Calculated properties

TiCoNiSi6 (Imm2) was studied in DFT-PBEsol, where its DOS near EF (about ±0.2 eV) equals 0.472 states/eV per atom.

Experimentally, unstrained YPO4 (I41/amd) has an optical gap of 8.55 eV (powder, 7 K, exciton peak in VUV luminescence excitation spectrum). Within HSE06@PBE, YPO4 (I41/amd) (on the lattice of YAsO4) is found to have a calculated band gap Eg of 7.27 eV.

Within DFT-r2SCAN, In2Al4N5P (P3m1, trigonal) is found to have a DOS near EF (about ±0.4 eV) of 0.037 states/eV per atom.

PtCo2Si6 (Immm) was studied in DFT-PBEsol, where its heat of formation equals -0.57 eV atom⁻¹.

ordered Hg0.5Zn0.5Te (P-4m2, tetragonal) was studied in DFT-PBE, where its mean atomic volume equals 32.8 Å3/atom.

In2GaAlO6 (R3, rhombohedral) was studied in MACE-MPA-0+D3(BJ) (machine-learned potential), where its heat of formation equals -2.20 eV atom⁻¹.

Within DFT-PBE, L11 NiCu (R-3m, rhombohedral) is found to have a mean atomic volume of 11.3 Å3/atom.

Within WC, Ba3TiO5 (I4/mcm) is found to have a calculated lowest direct bandgap of 2.741 eV.